First-principles data

potassium tantalum vanadium oxide K2TaVO6 [Amm2, #38], (001) plane strained biaxially by -1.5%; HSE06; calculated energy band gap: 3.42 eV
Ti-Pd-Mg compound TiPd2Mg [P4/mmm, #123], lattice fixed to that of TiPd2Zn; GGA-PBEsol; calculated energy band gap: 0.00 eV
ordered Mg0.75Zn0.25O [Cmmm, #65], (001) plane strained biaxially by -3%; r²SCAN; calculated energy band gap: 4.41 eV
Na-In-Hg-Pb compound Na8InHg3Pb4 [P-6m2, #187]; r²SCAN; calculated energy band gap: 0.00 eV
CNNbTi [R3m, #160]; SCAN; calculated energy band gap: 0.00 eV
tin hafnium molybdenum sulfide SnHf2MoS8 [P3m1, #156]; optB88-vdW; calculated energy band gap: 0.00 eV
N8Si3Zr3 [C2, #5]; HSE06@PBE; calculated energy band gap: 2.84 eV
Ca2Cu6P5 [I4/mmm], +1% biaxial strain in the (001) plane; PBE+D3(BJ); calculated energy band gap: 0.00 eV [expt.: unstrained Ca2Cu6P5 (I4/mmm): band gap = 0 eV (a metal, no gap)]
lithium hafnium oxide Li8HfO6 [R-3, #148]; PBE0; calculated energy band gap: 7.83 eV
rock-salt NaBr [Fm-3m]; GW (G0W0@PBE); calculated energy band gap: 6.56 eV [expt.: band gap = 7.5 eV (rock-salt, approximate)]
B4 MgSe; PW91; calculated energy band gap: 2.54 eV [expt.: MgSe (zincblende, F-43m): band gap = 4.0 eV]
copper aluminum iodide CuAlI4, atomically thin sheet, isotropic in-plane strain of +0.5%; GLLB-SC; calculated energy band gap: 2.14 eV
AsB3Sb2 [Imm2, #44], (001) plane strained biaxially by +1.5%; LDA; calculated energy band gap: 0.53 eV
indium aluminum nitride In5AlN6 [Cm, #8], at 5 gigapascals; PBE+D4; calculated energy band gap: 0.31 eV
rocksalt CdS [Fm-3m, #225]; GW (G0W0@PBE); calculated energy band gap: 1.23 eV [expt.: CdS (P63mc): band gap = 2.42 eV]
CaO6SrTiZr [P-42c, #112], uniaxially strained by +1% along [001]; HSE06; calculated energy band gap: 4.43 eV
ordered NiGe0.5Si0.5 [Pmm2, #25], uniaxially strained by +0.8% along [100]; LDA; calculated energy band gap: 0.00 eV
barium hafnium zirconium oxide Ba3HfZr2O9 [Cmmm, #65]; GGA-PBE; calculated energy band gap: 3.26 eV
sodium zinc phosphide NaZnP [P4/nmm, #129]; GGA-PBEsol; calculated energy band gap: 0.86 eV
Cd2AsBr [R3m]; optB88-vdW; calculated energy band gap: 0.00 eV
Mg3ZnCd2S3Se3 [Cm]; GGA-PBEsol; calculated energy band gap: 1.59 eV
Fe-Co-Pt compound Fe4Co3Pt [P4/mmm, #123]; r²SCAN+rVV10; calculated energy band gap: 0.00 eV
lutetium yttrium oxide LuYO3 [P3m1, #156], uniaxially strained by +1% along [11-20]; mBJ; calculated energy band gap: 6.02 eV
ordered Sc0.75In0.25N [P-43m, #215], (111) plane strained biaxially by -0.5%; rev-vdW-DF2; calculated energy band gap: 2.15 eV